First-principles data

When CdReSr2O6 (space group Fm-3m, no. 225) is calculated with r2SCAN+D3(BJ), the formation energy is -2.30 eV per atom.
When NiCo3Mn4 (space group Amm2, no. 38) is calculated with r2SCAN meta-GGA, the Voigt-Reuss-Hill Poisson ratio ν_VRH is 0.401, the polycrystalline longitudinal elastic wave velocity v_l is 6.414 km s⁻¹, the transverse wave speed c_T in a polycrystalline solid is 2.612 km s⁻¹ and the Debye temperature from elastic wave velocities is 405.9 K.
When HfCs2Br5I (space group I4mm, no. 107) is calculated with r2SCAN meta-GGA (remark: doubtful), the electron effective mass is 1.51 mₑ.
When SrAg2Pt (space group Cmcm) is calculated with DFT (PBEsol), the lowest zone-center optical phonon frequency (negative if imaginary) is 53.00 1/cm.
We ran HSE06 hybrid DFT on Mo2Ta4ZrHfC6 (space group Pm, no. 6) (+0.75% biaxial strain in the (010) plane) and found that its calculated energy gap is 0.00 eV.
We ran DFT (PBEsol) on Al3Ga4Sb2As5 (space group Imm2, no. 44) and found that its volume is 24.4 Å³/atom.
When Ga2SbNAs2 (space group P3m1, no. 156) is calculated with HSE06 hybrid DFT, the calculated energy gap is 0.00 eV.
When Li2TiF6 (space group P42/mnm) (at 3 GPa) is calculated with M08-HX, the calculated energy gap is 10.82 eV.
When Li4K2SbAs (space group Pmm2, no. 25) (+0.75% biaxial strain in the (001) plane) is calculated with DD-r2SCANH, the calculated energy gap is 1.79 eV.
We ran r2SCAN meta-GGA on Ga2In2STe5 (space group Cm, no. 8) (+4.5% biaxial strain in the (100) plane) and found that its strain energy is 22.16 meV per atom and its half-trace of the in-plane stress tensor (compression negative) is 2.234 GPa.
When Cu2Au3Ba (space group P6/mmm, no. 191) is calculated with r2SCAN meta-GGA, the incompressibility is 90 GPa.
When Gd2C (space group R-3m) (-2% uniaxial strain along [0001]) is calculated with HSE06 hybrid DFT, the net spin moment is 5.15 μ_B/atom. Measurements on unstrained Gd2C (anti-CdCl2-type layered rhombohedral, R-3m) find a saturation moment per atom of 5.2 μB (single crystal, 2 K, vibrating sample magnetometry).